DFT results

According to r2SCAN+rVV10, Cd2Zn4S3Se3 (P3m1) has a calculated max. energy gap near EF of 1.172 eV and a calculated energy gap between occupied and unoccupied states of 1.172 eV.
According to DSH+SOC, bromine-site chlorine (Cl_Br) (4-fold site) in TlSnBr3 (Cmcm) (1 in 18) has a calculated max. energy gap near EF of 2.909 eV and a calculated energy gap between occupied and unoccupied states of 2.909 eV.
At the HSE level, a neutral Sc vacancy in YSc2AlN4 (C2/m) (32-atom cell) (remark: doubtful: the moment doesn't fit the electron count, so bands are partly filled on this k-mesh) shows a calculated max. energy gap near EF of 0.824 eV, a calculated energy gap between occupied and unoccupied states of 0.000 eV, a net magnetic moment of the simulation cell (spin only) of 2.25 Bohr magnetons and a max. atomic spin moment ms of 0.501 Bohr magnetons.
At the DD-r2SCANH level, neutral interstitial tin (Sn_i) in PbTi2SnO6 (Amm2) (30-atom cell) (remark: doubtful) shows a calculated max. energy gap near EF of 1.079 eV.
According to HSE, delafossite ScCuO2 (R-3m) has a calculated max. energy gap near EF of 3.607 eV and a calculated energy gap between occupied and unoccupied states of 3.607 eV. In the lab, it shows an optical gap of 3.88 eV (3-layer polytype, powder, UV-vis absorption spectra).
According to HSE, Zn6S5Se (Cm) has a calculated max. energy gap near EF of 2.688 eV and a calculated energy gap between occupied and unoccupied states of 2.688 eV.
According to GGA-PBEsol, cadmium-site indium (In_Cd) (site 2 of 2) in Mg3Cd3Zn2Se8 (P-4) (1 in 6) has a calculated max. energy gap near EF of 1.179 eV and a calculated energy gap between occupied and unoccupied states of 0.000 eV.
At the HSE level, SrP4 (P-1) shows a calculated max. energy gap near EF of 0.904 eV and a calculated energy gap between occupied and unoccupied states of 0.904 eV.